Simulation summary

SrF2 (P-62m)
functional: r2SCAN shifted to the HSE06 gap
static refractive index n(0): 1.51
electronic dielectric constant: 2.27
589 nm refractive index: 1.51
Δn(λ → ∞): 0.008
birefringence (λ = 589 nm): 0.009
Abbe coefficient: 110
measured: SrF2 (Fm-3m): refractive index = 1.4371 (at 632.8 nm), electronic permittivity = 2.07 (on a single crystal)

Rb3Ca2Cl7 (I4/mmm)
functional: r2SCAN+rVV10 shifted to the HSE06 gap
static refractive index n(0): 1.60
electronic dielectric constant: 2.56
589 nm refractive index: 1.62
Δn(λ → ∞): 0.004
birefringence (λ = 589 nm): 0.004
Abbe coefficient: 47

MgRu2O6 (P-31m)
functional: r2SCAN shifted to the HSE06 gap
static refractive index n(0): 2.77
electronic dielectric constant: 7.67
589 nm refractive index: 3.47
Δn(λ → ∞): 0.276
birefringence (λ = 589 nm): 0.231
direct-transition absorption onset at α = 1 × 10⁴ cm⁻¹: 2.02 eV

C5H6CoO4 (P2/c)
functional: r2SCAN+rVV10 shifted to the HSE06 gap
static refractive index n(0): 1.61
electronic dielectric constant: 2.58
589 nm refractive index: 1.62
Δn(λ → ∞): 0.091
birefringence (λ = 589 nm): 0.096
Abbe coefficient: 61

Sr2AgBr5 (C2/c)
functional: r2SCAN+rVV10 shifted to the HSE06 gap
static refractive index n(0): 1.91
electronic dielectric constant: 3.67
589 nm refractive index: 1.96
Δn(λ → ∞): 0.017
birefringence (λ = 589 nm): 0.019
Abbe coefficient: 30

YAl2B28 (P1)
functional: r2SCAN shifted to the HSE06 gap
static refractive index n(0): 3.81
electronic dielectric constant: 14.6
589 nm refractive index: 3.19
Δn(λ → ∞): 0.743
birefringence (λ = 589 nm): 0.490
direct-transition absorption onset at α = 1 × 10⁴ cm⁻¹: 0.54 eV

Sr3Ac2UN6 (C2/m)
functional: r2SCAN shifted to the HSE06 gap
static refractive index n(0): 2.55
electronic dielectric constant: 6.51
589 nm refractive index: 2.85
Δn(λ → ∞): 0.097
birefringence (λ = 589 nm): 0.160
direct-transition absorption onset at α = 1 × 10⁴ cm⁻¹: 2.31 eV

HgZnTe2 (Pmc21)
functional: r2SCAN+rVV10 shifted to the HSE06 gap
static refractive index n(0): 3.01
electronic dielectric constant: 9.07
589 nm refractive index: 3.34
Δn(λ → ∞): 0.043
birefringence (λ = 589 nm): 0.043
direct-transition absorption onset at α = 1 × 10⁴ cm⁻¹: 1.12 eV

Cu3(PO4)F3 (R3)
functional: r2SCAN shifted to the HSE06 gap
static refractive index n(0): 1.65
electronic dielectric constant: 2.71
589 nm refractive index: 1.69
Δn(λ → ∞): 0.045
birefringence (λ = 589 nm): 0.053
Abbe coefficient: 19

RbTlO (C2/m)
functional: r2SCAN+rVV10 shifted to the HSE06 gap
static refractive index n(0): 2.18
electronic dielectric constant: 4.74
589 nm refractive index: 2.35
Δn(λ → ∞): 0.065
birefringence (λ = 589 nm): 0.054
direct-transition absorption onset at α = 1 × 10⁴ cm⁻¹: 2.61 eV

YPdF5 (P-1)
functional: r2SCAN shifted to the HSE06 gap
static refractive index n(0): 1.54
electronic dielectric constant: 2.36
589 nm refractive index: 1.55
Δn(λ → ∞): 0.096
birefringence (λ = 589 nm): 0.103
Abbe coefficient: 47

Ba2Sr4N3I3 (P-3m1)
functional: r2SCAN+rVV10 shifted to the HSE06 gap
static refractive index n(0): 2.25
electronic dielectric constant: 5.05
589 nm refractive index: 2.40
Δn(λ → ∞): 0.049
birefringence (λ = 589 nm): 0.063
direct-transition absorption onset at α = 1 × 10⁴ cm⁻¹: 2.74 eV